DFT results

* 4H-SiC, +2.4% biaxial strain in the (0001) plane: EDIP (force field) lowest optical phonon at the zone centre (negative if imaginary) 200.3 cm⁻¹
* tetragonal Ca6PBiCl6 (space group P4/mmm): PET-OMAD-S (machine-learned potential) lowest optical phonon at the zone centre (negative if imaginary) 47.06 cm⁻¹
* cubic magnesium hafnium nitride (Mg4HfN4) (space group P-43m): GGA-PBE lowest optical phonon at the zone centre (negative if imaginary) 192.6 cm⁻¹
* Ca4AlBi (space group P4mm): PET-MAD-S 1.6 (machine-learned potential) lowest optical phonon at the zone centre (negative if imaginary) 72.24 cm⁻¹
* orthorhombic Al2SeS (space group Pmn21), -1% uniaxial strain along [001]: GGA-PBE lowest optical phonon at the zone centre (negative if imaginary) 62.26 cm⁻¹, mean electronic relative permittivity 6.221
* trigonal calcium zirconium oxide (CaZrO3) (space group P3m1), -2% biaxial strain in the (0001) plane: LDA lowest optical phonon at the zone centre (negative if imaginary) 172.9 cm⁻¹, mean electronic relative permittivity 4.654, long-wavelength refractive index (mean over directions) 2.157, birefringence (extraordinary less ordinary index) -0.065 [experiment: unstrained CaZrO3 (orthorhombic perovskite, Pnma): refractive index 2.06 (at 589 nm, greatest principal value)]
* cubic MgAg2In intermetallic (space group Fm-3m): GGA-PBE lowest optical phonon at the zone centre (negative if imaginary) 81.54 cm⁻¹
* rhombohedral scandium indium nitride (ScInN2) (space group R-3m), +2% biaxial strain in the (0001) plane, other dimensions held: MACE-MPA-0 (machine-learned potential) lowest optical phonon at the zone centre (negative if imaginary) 82.53 cm⁻¹
* GaAl2N3 (space group P3m1): GGA-PBEsol lowest optical phonon at the zone centre (negative if imaginary) 144.6 cm⁻¹, mean electronic relative permittivity 4.982, long-wavelength refractive index (mean over directions) 2.232, birefringence (extraordinary less ordinary index) -0.004 [experiment: GaAl2N3 (alloy, P63mc): refractive index 2.174 (film, in the basal plane, prism coupling at 632.8 nm)]
* hexagonal tungsten molybdenum selenide (WMo3Se8) (space group P-6m2), +1% uniaxial strain along [1-100]: PBE+D3(BJ) lowest optical phonon at the zone centre (negative if imaginary) 19.23 cm⁻¹, mean electronic relative permittivity 14.05
* zinc-blende SiGe (space group F-43m), +3.6% biaxial strain in the (110) plane: GFN1-xTB (tight binding) lowest optical phonon at the zone centre (negative if imaginary) 281.0 cm⁻¹
* hexagonal CuAl intermetallic (space group P-6m2), -0.75% uniaxial strain along [0001]: EAM (force field) lowest optical phonon at the zone centre (negative if imaginary) 159.6 cm⁻¹
* tetragonal Ga2PSb (space group P-4m2): PBE+D3(BJ) lowest optical phonon at the zone centre (negative if imaginary) 65.61 cm⁻¹
* monoclinic hafnium molybdenum nitride (HfMo3N4) (space group P2/m): GGA-PBE lowest optical phonon at the zone centre (negative if imaginary) -106.1 cm⁻¹
* tetragonal cadmium tin oxide (CdSn3O4) (space group P4mm): PBE+D3(BJ) lowest optical phonon at the zone centre (negative if imaginary) 19.57 cm⁻¹
* hexagonal diamond Si (space group P63/mmc), +1.6% uniaxial strain along [0001]: modified Tersoff (force field) lowest optical phonon at the zone centre (negative if imaginary) 203.1 cm⁻¹
* InGaAlP3 (space group P3m1): GFN1-xTB (tight binding) lowest optical phonon at the zone centre (negative if imaginary) 49.99 cm⁻¹
* monoclinic SiS2 (space group P21/c), +1% biaxial strain in the (100) plane: revPBE+D3(BJ) lowest optical phonon at the zone centre (negative if imaginary) 91.12 cm⁻¹
* MgGeN2 (space group R3m), +1% biaxial strain in the (0001) plane: LDA (remark: doubtful) lowest optical phonon at the zone centre (negative if imaginary) 168.9 cm⁻¹
* hexagonal HfZr intermetallic (space group P-6m2), -3% biaxial strain in the (0001) plane: PET-OMat-S (machine-learned potential) lowest optical phonon at the zone centre (negative if imaginary) 59.74 cm⁻¹
* Hf2ZrTiO8 (space group P-42m), -1.5% biaxial strain in the (001) plane: PET-OMat-S (machine-learned potential) lowest optical phonon at the zone centre (negative if imaginary) 83.73 cm⁻¹
* cubic Au2Zn intermetallic (space group Fd-3m): PET-MAD-S 1.6 (machine-learned potential) lowest optical phonon at the zone centre (negative if imaginary) -61.55 cm⁻¹
* tetragonal zirconium chromium nitride (ZrCrN2) (space group P4/mmm), on the lattice of ZrTiN2: MACE-MPA-0 (machine-learned potential) lowest optical phonon at the zone centre (negative if imaginary) 121.5 cm⁻¹
* hexagonal close-packed Rh: GFN1-xTB (tight binding) lowest optical phonon at the zone centre (negative if imaginary) 91.59 cm⁻¹
* rhombohedral Ru4Ge3C (space group R3): PET-OMat-S (machine-learned potential) lowest optical phonon at the zone centre (negative if imaginary) 96.51 cm⁻¹
* In3GaSe3S (space group P3m1): r2SCAN+rVV10 lowest optical phonon at the zone centre (negative if imaginary) 23.15 cm⁻¹
* zinc blende ZnS, -1% uniaxial strain along [110]: GGA-PBE lowest optical phonon at the zone centre (negative if imaginary) 261.5 cm⁻¹, mean electronic relative permittivity 5.921, long-wavelength refractive index (mean over directions) 2.433 [experiment: unstrained ZnS (F-43m): electronic permittivity 5.13; unstrained ZnS (sphalerite, F-43m): refractive index 2.368 (visible)]
* AuIn3PAs3 (space group Amm2): SevenNet-l3i5 (machine-learned potential) lowest optical phonon at the zone centre (negative if imaginary) 25.60 cm⁻¹
* SrAs2O6 (space group P-31m): PET-OMat-S (machine-learned potential) lowest optical phonon at the zone centre (negative if imaginary) 115.3 cm⁻¹
* cubic RuSe2: SevenNet-l3i5 (machine-learned potential) lowest optical phonon at the zone centre (negative if imaginary) 83.36 cm⁻¹
* orthorhombic Ag3CuCo2Sn2 intermetallic (space group Amm2): PET-OMat-S (machine-learned potential) lowest optical phonon at the zone centre (negative if imaginary) 56.02 cm⁻¹
* tetragonal hafnium zirconium selenide (HfZrSe4) (space group I-4m2): GGA-PBEsol lowest optical phonon at the zone centre (negative if imaginary) -51.36 cm⁻¹